DFT results

DFT-r2SCAN predicts that trigonal TaMoSSe₃ (P3m1) has a density of states within about 0.2 eV of the Fermi level of 0.411 states/eV per atom.
DFT-r2SCAN gives cubic K₂CuGaH₆ (Fm3̄m) (at 3 GPa) a density of states within about 0.2 eV of the Fermi level of 0.100 states/eV per atom.
MACE-MPA-0+D3(BJ) (machine-learned potential) gives TiSiO4 (P2) a shear modulus (Hill average) of 21.35 GPa, a Young's modulus (Hill average) of 50.33 GPa, a Poisson's ratio (Hill average) of 0.179, a longitudinal speed of sound in a polycrystal of 4.599 km/s, a transverse speed of sound in a polycrystal of 2.876 km/s and an elastic Debye temperature of 382.4 K.
r²SCAN+D3(BJ) gives monoclinic WMoS₃Se (Cm) (+2.25% [001]/[010] shear strain) an energy relative to the unstrained cell of 2.575 meV/atom and a shear stress of 1.972 GPa.
HSE06@PBE gives Ge2SSe (P21/m) (+3.6% biaxial strain in the (001) plane, other dimensions held) a calculated band gap of 1.71 eV. In the lab, unstrained Ge2SSe (alloy, Pnma) shows a band gap of 1.28 eV (optical absorption).
DFT-PBEsol gives trigonal PtCo₂Ni (P3m1) (-2.4% uniaxial deformation along [11̄00], cell otherwise fixed) a mean distance to the nearest neighbour of 2.434 Å, a shortest distance from Ni to its first shell of neighbours of 2.417 Å and a longest distance from Ni to its first shell of neighbours of 2.647 Å.
DFT-PBE predicts that PdAg2Cu3Sn2 (Pm) (-0.8% uniaxial strain along [100]) has a volume of 16.5 Å³ per atom.
PET-OMAD-S (machine-learned potential) gives rhombohedral In₄PAs₃ (R3m) (remark: without LO-TO splitting) a highest zone-center phonon of 309 cm⁻¹.
DFT-PBE predicts that orthorhombic Hf₂ZrTiN₄ (Cmmm) has a formation energy of -1.74 eV per atom.
DFT (LDA) gives cubic ZrSi (Fm3̄m) (same cell size and shape as ZrAs) a mean distance to the nearest neighbour of 2.681 Å and a mean distance from the Si site to its 6 nearest neighbours of 2.681 Å.
PBE+D3(BJ) gives Nb4S5Se3 (P3m1) (+3% biaxial strain in the (0001) plane) an energy relative to the unstrained cell of 22.48 meV/atom and a mean in-plane stress, positive in tension of 5.934 GPa.
TPSS predicts that Pt2Mo-type VNi₂ (Immm) has a density of states within about 0.2 eV of the Fermi level of 0.842 states/eV per atom and a mean Fermi velocity of 3.546 10⁵ m/s.
DFT-r2SCAN gives LiPt7 (Fm-3m) (+1.6% uniaxial strain along [110], other dimensions held) a density of states within about 0.2 eV of the Fermi level of 1.097 states/eV per atom, an energy relative to the unstrained cell of 3.954 meV/atom and a uniaxial stress, positive in tension of 5.250 GPa.
DFT-PBE predicts that rhombohedral Mg₂TiSiO₆ (R3) has a lowest optical phonon at the zone centre (negative if imaginary) of 230.5 cm⁻¹.
LAK predicts that trigonal CrTi₄NbN₆ (P3̄m1) has a density of states within about 0.4 eV of the Fermi level of 0.374 states/eV per atom, a spin polarisation near the Fermi level of -1.67 % and a largest spin moment on one atom of 2.537 μB.
PET-OMAD-S (machine-learned potential) gives hexagonal Sc₇GaN₈ (P6̄m2) a shear modulus (Hill average) of 74.46 GPa, a Young's modulus (Hill average) of 194.2 GPa, a Poisson's ratio (Hill average) of 0.304, a longitudinal speed of sound in a polycrystal of 8.135 km/s, a transverse speed of sound in a polycrystal of 4.316 km/s and an elastic Debye temperature of 612.5 K.
DFT-PBE predicts that LaPbAlNbO6 (P4/nmm) has a volume of 12.5 Å³ per atom.
PBE+D3(BJ) predicts that 2H-SnS₂ has an energy relative to the I-42d structure of -114.2 meV/atom.
DFT-PBE predicts that delafossite CuTaN₂ (R3̄m) ((101̄0) in-plane biaxial strain of +1.6%, no out-of-plane cell relaxation) has a hole mass (harmonic mean over directions) of 0.347 m_e, an energy relative to the unstrained cell of 9.301 meV/atom and a mean in-plane stress, positive in tension of 7.851 GPa.
TPSS predicts that tetragonal GdOBr (P4/nmm) has a magnetic moment of 2.33 μB per atom.
DFT-PBEsol gives CrCo₂Ge Heusler alloy (at 8 GPa) a spin polarisation near the Fermi level of 96.62 %.
DFT-r2SCAN gives SnGe2Si5 (P3m1) (at 4 GPa) a volume of 21.3 Å³ per atom.
revPBE predicts that AgCuBr2 (R3m) (+1.5% uniaxial strain along [0001]) has a hole mass (harmonic mean over directions) of 0.929 m_e, an energy relative to the unstrained cell of 0.617 meV/atom and a uniaxial stress, positive in tension of 0.466 GPa.
GW (G0W0 from PBE) gives tetragonal NaZnP (P4/nmm) a calculated smallest direct gap of 1.656 eV.